DFT results

Compound & Space group & System & Functional & Remark & Volume [A^3/atom] & measured \\
\hline
chalcopyrite AgGaTe2 & - & - & DFT-PBEsol & - & 29.8 & volume 29.51 Å³/atom (diffraction) \\
Rh3Ag2Sb & P-3m1 & -2.4% biaxial strain in the (0001) plane & DFT (r2SCAN) & - & 15.4 & - \\
Rb2SeBr4 & I4/mmm & +1% biaxial strain in the (110) plane & SG4 & - & 39.2 & - \\
BaSr2ZrAl2O9 & P-3m1 & +1% isotropic strain within the (0001) plane & DFT (r2SCAN) & - & 12.5 & - \\
CdHgZn2Se4 & R3m & - & SOGGA & - & 25.1 & - \\
BaAuZn2Sn & I4mm & - & hybrid DFT (HSE06) & - & 24.5 & - \\
Cs4BeAs2 & R-3m & - & r2SCAN+D3(BJ)-ATM & - & 42.6 & - \\
CrAlH6 & R-3 & - & hybrid DFT (HSE06) & - & 8.5 & - \\
MnO2 & Pnnm & P = 4.5 GPa & DFT (LDA) & - & 8.7 & MnO2 (P42/mnm) at ambient pressure: volume 9.25 Å³/atom (diffraction) \\
AlNiP & P4/nmm & - & PET-OMat-S (machine-learned potential) & - & 13.2 & - \\
B2AsSb & P-4m2 & - & DFT (LDA) & - & 15.2 & - \\
BaAuCuZn & R3m & - & DFT (r2SCAN) & - & 24.1 & - \\
ZnTl2SnP4 & I-42m & - & DFT-PBEsol & - & 24.6 & - \\
In2Ga3P2As3 & R3m & - & DFT (r2SCAN) & - & 24.0 & - \\
SrAg5Zn & I-4m2 & - & DFT-PBEsol & - & 19.1 & - \\
Ba2ZnIn & P4/mmm & - & hybrid DFT (HSE06) & - & 37.5 & - \\
CsLiGeF6 & P312 & +3% isotropic strain within the (0001) plane & HISS & - & 17.6 & - \\
Sr2CaSe3 & P-3m1 & - & DFT-PBEsol & - & 28.3 & - \\
SrRh3Sn2 & P6mm & - & DFT-PBEsol & - & 20.0 & - \\
Rb4Li2BiSb & Amm2 & ε_[001] = -3%, uniaxial & hybrid DFT (HSE06) & - & 40.2 & - \\
LuZr3Al8 & P3m1 & - & N12 & - & 17.8 & - \\
CdSiF6 & R-3 & - & vdW-DF3-opt1 & - & 12.0 & - \\
Cs2MoF5 & P4/mmm & -1.5% isotropic strain within the (001) plane & r2SCAN+D3(BJ)-ATM & not the ground state & 22.0 & - \\
2H-SiC & P6_3mc & ε_[1-100] = +2.4%, uniaxial & rSCAN & - & 10.5 & unstrained SiC (P63mc): volume 10.34 Å³/atom (diffraction) \\
half-Heusler NaMgP & F-43m & - & DFT (LDA) & - & 20.3 & - \\
Fe2Co & P-3m1 & - & optPBE-vdW & - & 11.6 & - \\
In2Al2PSb3 & R3m & -1% isotropic strain within the (0001) plane & DFT-PBEsol & - & 29.0 & - \\
AlAuOSe & Cmme & - & MACE-MPA-0 (machine-learned potential) & - & 16.3 & - \\
CdHg2Zn3S6 & P3m1 & - & DFT-PBEsol & - & 22.0 & - \\
AgCuHgPbTe4 & I-4 & - & DFT (LDA) & - & 31.2 & - \\
Ca4ZnAl & P4/mmm & - & DFT (r2SCAN) & - & 30.8 & - \\
rock-salt CdS & Fm-3m & - & AFQMC & - & 19.9 & CdS (F-43m): volume 24.81 Å³/atom (diffraction) \\